Q: What does PBEsol give for Ni₂AsI (R3m)?
A: The DOS near EF (about ±0.2 eV) is 0.935 states/eV per atom and the average vF is 3.961 10⁵ m/s.

Task: estimate the MACE-MPA-0 (machine-learned potential) result for TaNbSe₅ (Cm) (remark: doubtful: it relaxed to a cell whose proportions differ from the given one's by over 8%).
Answer: bulk modulus 23 GPa

Q: What does LDA give for Cd₃Hg₂S₂Te₃ (Cm) ((001) in-plane biaxial strain of +3%, no out-of-plane cell relaxation) (remark: doubtful)?
A: The strain-induced change in total energy is 17.18 meV atom⁻¹.

Q: What does Stillinger-Weber (force field) give for Zn₈S₅Se₃ (P3m1) (uniaxially strained by +2% along [1-100], zero transverse strain)?
A: The strain-induced change in total energy is 3.212 meV atom⁻¹ and the uniaxial stress (+ tensile, − compressive) is 2.442 GPa.

Q: What does PBEsol give for Pt₄S₃Se₃Te₂ (Pm) (uniaxially strained by +0.8% along [010])?
A: The length of lattice vector a is 5.034 Å, the unit-cell parameter b is 3.779 Å, the c is 12.94 Å, the density ρ is 9.232 g cm⁻³, the mean nearest-neighbor separation is 2.469 Å and the minimum first-shell distance around Pt is 2.386 Å.

Task: estimate the PET-OMat-S (machine-learned potential) result for Mn2AgTe4 (Fd-3m).
Answer: cell volume per atom 27.6 Å3/atom

Q: What does PET-MAD-S 1.6 (machine-learned potential) give for Sc₂Al₃BN₆ (Cm)?
A: The lowest ω_opt(Γ) (< 0 if imaginary) is -382.2 cm⁻¹.

Task: estimate the PBEsol result for In4Al3P3As4 (R3m) (-0.5% biaxial strain in the (0001) plane).
Answer: hole conductivity effective mass (directional harmonic mean) 0.149 m_0, strain-induced change in total energy 0.562 meV atom⁻¹ and average of the two in-plane principal stresses (tension taken as positive) -0.715 GPa

Task: estimate the r²SCAN result for Rb₂BiPb₃ (R-3m) (remark: doubtful).
Answer: DOS near EF (about ±0.2 eV) 0.495 states/eV per atom

Task: estimate the PBE+D3 result for 2H-CdI₂ (P-3m1).
Answer: heat of formation -0.95 eV atom⁻¹
In the lab, it shows a formation enthalpy of -0.705 eV/atom (CdI2 type).

Task: estimate the PBEsol result for akimotoite (MgSiO3) (R-3).
Answer: cell volume per atom 9.0 Å3/atom
Measurements on it find a volume of 8.75 Å³/atom (diffraction).

Task: estimate the r²SCAN result for Sc₃AlGe (Pm-3m).
Answer: cell volume per atom 25.1 Å3/atom

Task: estimate the PBEsol result for Pt₃Al (Pm-3m) (biaxially strained by -1.6% in the (001) plane).
Answer: calculated band-gap energy 0.00 eV

Q: What does PBEsol give for GeHf₂N₄ (Pm) (remark: doubtful)?
A: The average electron effective mass is 0.40 m_0.

Q: What does GFN1-xTB (tight binding) give for ZrTi2VC4 (Pmmm) (-1.2% biaxial strain in the (001) plane)?
A: The strain-induced change in total energy is 4.113 meV atom⁻¹ and the average of the two in-plane principal stresses (tension taken as positive) is -5.886 GPa.

Q: What does PBE give for Al₂PAs (R3m)?
A: The lowest ω_opt(Γ) (< 0 if imaginary) is 90.09 cm⁻¹.

Q: What does PBE+U give for PtFeBO₄ (Pnma)?
A: The cell volume per atom is 13.4 Å3/atom.

Q: What does SevenNet-l3i5 (machine-learned potential) give for Cu2CdZrSe4 (I-42m)?
A: The heat of formation is -0.57 eV atom⁻¹.

Task: estimate the PBEsol result for rock-salt GeSe (Fm-3m).
Answer: longitudinal sound speed in the polycrystalline material 4.706 km s⁻¹, isotropic aggregate VS 2.819 km s⁻¹ and Debye temperature ΘD from the average sound velocity 329.7 K

Task: estimate the PBE+D3(BJ) result for In2SbBi (R3m) (+1.6% biaxial strain in the (0001) plane, other dimensions held).
Answer: strain-induced change in total energy 5.135 meV atom⁻¹ and average of the two in-plane principal stresses (tension taken as positive) 1.324 GPa

Q: What does PET-OMat-S (machine-learned potential) give for WMoIr₂Co₄ (Amm2)?
A: The lowest ω_opt(Γ) (< 0 if imaginary) is 100.2 cm⁻¹.

Task: estimate the PBE result for TaMnRuAl (F-43m).
Answer: DOS near EF (about ±0.2 eV) 0.811 states/eV per atom, average vF 2.335 10⁵ m/s, DOS spin polarization near EF -78.81 % and highest spin moment of any atom 0.847 Bohr magnetons

Task: estimate the LDA result for a two-dimensional structure of Nb₃S₄Se₂.
Answer: DOS near EF (about ±0.2 eV) 0.779 states/eV per atom

Task: estimate the HSE06 result for SiGe5N8 (Pm).
Answer: calculated minimum direct band gap 4.115 eV